Calculated properties

Formula & Space group & System & Method & Remark & Result & experiment \\
\hline
GaAlP$_{2}$ (gallium aluminum phosphide) & R3m & (11$\bar{2}$0) surface plane, thickness t = 11.6 Å & PBE & doubtful: it includes the strain energy of another functional's geometry & E$_{surf}$ 0.84 J m-2 & - \\
ZnSnN2 & R3m & (11-20) surface, 5.1 Å film & MACE-MPA-0 (machine-learned potential) & - & E$_{surf}$ 1.21 J m-2 & - \\
orthorhombic ZnGeN$_{2}$(010) surface & - & thickness t = 16.2 Å & HSE06@PBE & - & calculated minimum direct band gap 2.839 eV & bulk ZnGeN2 (Pna21): band gap = 3.4 eV (direct) \\
AlCr$_{3}$O$_{4}$Cl$_{4}$ & - & neutral vacancy on the Cr sublattice (6-fold site) in a sheet, simulation box of 24 atoms & PBEsol & - & calculated largest spacing between adjacent energy levels near the Fermi level 0.321 eV; calculated energy separation between the highest filled and lowest empty states 0.025 eV & - \\
Al$_{2}$In$_{3}$As$_{4}$Sb & Cm & - & PBE & - & orientationally averaged effective hole mass (harmonic average) 0.075 m₀ & - \\
ZrTiSi4 & Amm2 & (010) surface, 3.6 Å film & LDA & - & vacuum work function 4.58 eV & - \\
InGa$_{2}$Al$_{2}$Sb$_{5}$ (indium gallium aluminum antimonide) & Cm & Ge at the Sb position (next to 1 Al and 3 In), substituted fraction x = 1/15 & PBE & - & lattice parameter a 7.680 Å; b 4.439 Å; unit cell dimension c 18.29 Å; average nearest-neighbor distance at the 4-coordinate dopant site 2.585 Å; change in average atomic volume -1.923 % & - \\
Li$_{3}$FeF$_{6}$ (lithium iron fluoride) & P$\bar{3}$1m & - & HSE06 & doubtful & calculated largest spacing between adjacent energy levels near the Fermi level 4.939 eV & - \\
MoWSe$_{4}$ (molybdenum tungsten selenide) & P$\bar{6}$m2 & S at the Se position (next to 3 Mo), substituted fraction x = 1/16 & r2SCAN+rVV10 & doubtful: it includes the strain energy of another functional's geometry & substitution energy E$_{sub}$ -0.45 eV & - \\
β-GaSe & P63/mmc & sheet, 4 layers & PBE+D3(BJ) & - & calculated energy gap 1.16 eV & GaSe (P63/mmc): band gap = 3.0 eV (film, doped, 2 layers, 77 K, scanning tunnelling spectroscopy) \\
TiSiC$_{2}$ & P3m1 & with +2% equibiaxial strain parallel to (0001) in the ordered crystal's frame & rSCAN & - & calculated largest spacing between adjacent energy levels near the Fermi level 1.516 eV; calculated energy separation between the highest filled and lowest empty states 1.516 eV & - \\
WMoSi$_{4}$ (tungsten molybdenum silicide) & P2$_{1}$/m & - & PBE & - & ΔE$_{f}$ -0.42 eV atom⁻¹ & - \\
L12 PtFe$_{3}$ & Pm$\bar{3}$m & neutral vacancy on the Fe sublattice, 32-atom supercell, Fe-rich conditions & PBEsol & - & energy of formation 1.70 eV & - \\
wurtzite InAs(10$\bar{1}$0) surface & - & thickness t = 11.2 Å & r2SCAN & - & VBM depth below vacuum 5.10 eV & InAs (F-43m): ionisation energy = 5.31 eV (photothreshold) \\
NiPdGeSi(110) surface & Pmm2 & thickness t = 9.3 Å & PBE & - & vacuum work function 4.53 eV & - \\
TaSTe & R3m & sheet, 3 layers & PBE+D3(BJ) & - & energy of cleavage 0.65 J m-2 & - \\
CaMgO$_{4}$ (calcium magnesium oxide) & P2$_{1}$/c & (001) surface plane, thickness t = 5.2 Å & PBEsol & - & E$_{surf}$ 0.70 J m-2 & - \\
Co$_{4}$GeSi$_{3}$ & R3 & neutral Si antisite on the Ge site, pure-element reservoirs, 32-atom supercell & SevenNet-0 (machine-learned potential) & - & energy of formation -0.94 eV & - \\
YAl$_{3}$N$_{4}$ (yttrium aluminum nitride) & C2/m & (100) surface plane, thickness t = 19.8 Å & SCAN & - & calculated energy gap 1.39 eV & - \\
Zr$_{3}$TeS$_{2}$ & R32 & - & r2SCAN & - & Voigt–Reuss–Hill shear modulus 71.11 GPa; VRH-averaged elastic modulus E 178.5 GPa; highest Γ-point phonon frequency of the simulation cell 289.2 cm⁻¹; alloy formation enthalpy from the P$\bar{6}$m2 parent compounds ZrTe and ZrS 133.1 meV/atom & - \\
MgZn$_{5}$O$_{6}$ (magnesium zinc oxide) & R3 & Al at the Zn position (site 1 of 3), substituted fraction x = 1/20 & PBE+D3(BJ) & doubtful: it includes the strain energy of another functional's geometry & substitution energy E$_{sub}$ -2.62 eV & - \\
Al$_{2}$Ga$_{2}$SiO$_{8}$(001) surface & C2/m & thickness t = 22.4 Å & PBE0 & - & VBM depth below vacuum 8.07 eV & - \\
CoCrSi$_{2}$ (cobalt chromium silicide) & P2$_{1}$ & (100) surface plane, thickness t = 9.1 Å & MACE-MPA-0 (machine-learned potential) & - & E$_{surf}$ 2.39 J m-2 & - \\
TaNbSb$_{2}$ (tantalum niobium antimonide) & Imm2 & - & PBEsol & - & atomic volume 20.7 Å^3/atom & - \\
beta-AlGaO$_{3}$(001) surface & - & thickness t = 22.2 Å & PBE & doubtful: it includes the strain energy of another functional's geometry & E$_{surf}$ 1.33 J m-2 & - \\
CdZnAl3GaO8 & P-1 & - & RPBE & doubtful: it includes the strain energy of another functional's geometry & ΔE$_{f}$ -1.95 eV atom⁻¹ & - \\
K$_{2}$AgNbS$_{4}$ (potassium silver niobium sulfide) & Fddd & - & r2SCAN & doubtful & electron effective mass m* 1.64 m₀ & - \\
NiZnAl$_{4}$ intermetallic & I422 & Cu at the Ni position, substituted fraction x = 1/4 & LDA & - & electronic DOS in a window of about ±0.4 eV centered on the Fermi energy 0.352 states/eV per atom & - \\
rock-salt CeS(110) surface & - & thickness t = 16.1 Å & r2SCAN & doubtful & electronic DOS in a window of about ±0.2 eV centered on the Fermi energy 2.359 states/eV per atom & - \\
TiPBr & P3m1 & neutral Ti vacancy, 27-atom cell, from the pure elements & PBE+D2 & doubtful: it includes the strain energy of another functional's geometry & energy of formation 3.95 eV & - \\
W$_{3}$TaS$_{7}$Se & P3m1 & neutral vacancy on the S sublattice (site 5 of 7), pure-element reservoirs, 36-atom supercell & PBE+D3(BJ) & - & energy of formation 3.69 eV & - \\
Ge$_{2}$N$_{2}$O & Cm & neutral vacancy on the O sublattice, pure-element reservoirs, 30-atom supercell & PBEsol & - & energy of formation 3.33 eV & - \\